Simulation summary

Task: estimate the RS-DDH result for a neutral S-on-Se antisite in W2SSeTe2 (P3m1) (24-atom cell).
Answer: calculated widest DOS gap near the Fermi level E_F 0.829 eV and calculated ε(lowest unoccupied) − ε(highest occupied) 0.829 eV

Q: What does r2SCANh give for substitutional As on the N site (As_N) in In₆NP₅ (P3m1) (1 out of 4)?
A: The calculated widest DOS gap near the Fermi level E_F is 0.268 eV and the calculated ε(lowest unoccupied) − ε(highest occupied) is 0.268 eV.

Q: What does GW (G₀W₀@r2SCAN) give for angelellite (Fe₄As₂O₁₁) (remark: not the ground state)?
A: The calculated widest DOS gap near the Fermi level E_F is 2.544 eV and the calculated ε(lowest unoccupied) − ε(highest occupied) is 2.544 eV.

Task: estimate the hybrid DFT (HSE06) result for a neutral Se self-interstitial (Seᵢ) in MgCdZn₂Se₄ (Pmm2) (32-site supercell).
Answer: calculated widest DOS gap near the Fermi level E_F 2.193 eV and calculated ε(lowest unoccupied) − ε(highest occupied) 2.193 eV

Q: What does DFT (r2SCAN) give for Ga substituting for Hg in NiHgF6 (R-3) (1 in 4)?
A: The calculated widest DOS gap near the Fermi level E_F is 0.478 eV and the calculated ε(lowest unoccupied) − ε(highest occupied) is 0.000 eV.

Q: What does hybrid DFT (HSE06) give for a neutral O interstitial in HgZnSe2 (P-4m2) (32-atom cell)?
A: The calculated widest DOS gap near the Fermi level E_F is 0.927 eV and the calculated ε(lowest unoccupied) − ε(highest occupied) is 0.927 eV.

Q: What does DFT (LDA) give for substitutional Mg on the Zn site (Mg_Zn) in cubic zinc peroxide (6.25% Mg doping)?
A: The calculated widest DOS gap near the Fermi level E_F is 2.272 eV and the calculated ε(lowest unoccupied) − ε(highest occupied) is 2.272 eV.
Experiment gives ZnO2 (Pa-3) a band gap of 4.6 eV (nanostructure, optical absorption).

Task: estimate the DFT (r2SCAN) result for a neutral Zn monovacancy (V_Zn) (next to 1 As, 1 Br and 2 I) in Zn₃AsBr₂I (Pm) (28-site supercell).
Answer: calculated widest DOS gap near the Fermi level E_F 1.364 eV and calculated ε(lowest unoccupied) − ε(highest occupied) 1.364 eV

Q: What does hybrid DFT (HSE06) give for CdZn5SeTe5 (P3m1)?
A: The calculated widest DOS gap near the Fermi level E_F is 1.882 eV and the calculated ε(lowest unoccupied) − ε(highest occupied) is 1.882 eV.

Task: estimate the HISS result for wolframite-type gallium tantalate.
Answer: calculated widest DOS gap near the Fermi level E_F 6.030 eV and calculated ε(lowest unoccupied) − ε(highest occupied) 6.030 eV
In experiments on GaTaO4 (P2/c), the band gap is 4.61 eV (powder, diffuse reflectance).

Q: What does r2SCAN0 give for ordered InSe₀.₅S₀.₅ (P3m1)?
A: The calculated widest DOS gap near the Fermi level E_F is 2.113 eV and the calculated ε(lowest unoccupied) − ε(highest occupied) is 2.113 eV.

Task: estimate the mBJ result for substitutional Ga on the Hg site (Ga_Hg) in Cd₂HgS₂Se (Cmc2₁) (1 out of 6).
Answer: calculated widest DOS gap near the Fermi level E_F 1.673 eV and calculated ε(lowest unoccupied) − ε(highest occupied) 0.000 eV